Simulation summary

Q: What does MACE-MPA-0 (machine-learned potential) give for T′-phase CuLa2O4?
A: The mean atomic volume is 14.7 Å³/atom.
In experiments on CuLa2O4 (Cmce), the volume is 13.63 Å³/atom (diffraction).

Task: estimate the PBE result for alpha-VAg3O4.
Answer: mean atomic volume 15.0 Å³/atom
In the lab, VAg3O4 (C2/c) shows a volume of 14.55 Å³/atom (153 K, diffraction).

Task: estimate the PBEsol result for Au2CuSn3 intermetallic (No. 167) (pressurized to 1.5 GPa).
Answer: mean atomic volume 20.9 Å³/atom

Task: estimate the PBE result for LaScAl2O6 (lanthanum scandium aluminum oxide) (No. 164).
Answer: mean atomic volume 12.1 Å³/atom

Q: What does PBE give for ordered Sc0.6Al0.4N (No. 166)?
A: The mean atomic volume is 10.3 Å³/atom.

Q: What does PBEsol give for MnS2 (manganese sulfide) (No. 62) (biaxially strained by +0.8% in the (001) plane)?
A: The mean atomic volume is 15.8 Å³/atom.
In the lab, unstrained MnS2 (Pa-3) shows a volume of 18.76 Å³/atom (diffraction).

Q: What does PBE+D3(BJ) give for WTi2ReS8 (tungsten titanium rhenium sulfide) (No. 156)?
A: The mean atomic volume is 17.7 Å³/atom.

Q: What does PBEsol give for RuCoSi4 (ruthenium cobalt silicide) (No. 166) (pressurized to 4.5 GPa)?
A: The mean atomic volume is 13.3 Å³/atom.

Task: estimate the rigid-ion Morse (force field) result for orthorhombic Ba2SiO4 (No. 62) (biaxially strained by -0.75% in the (010) plane).
Answer: mean atomic volume 16.3 Å³/atom
When unstrained Ba2SiO4 (Pnma) is measured, the volume is 15.84 Å³/atom (diffraction).

Q: What does PBEsol give for TaVO5 (tantalum vanadium oxide) (No. 31)?
A: The mean atomic volume is 12.9 Å³/atom.
Experimentally, TaVO5 (Pnma) has a volume of 16.19 Å³/atom (diffraction).

Task: estimate the PET-OMat-S (machine-learned potential) result for LaYRh6Al4 intermetallic (No. 191).
Answer: mean atomic volume 17.4 Å³/atom

Q: What does PBEsol give for Sr2HfMnO6 (strontium hafnium manganese oxide) (No. 123) (biaxially strained by -1.2% in the (001) plane) (remark: not the ground state)?
A: The mean atomic volume is 12.2 Å³/atom.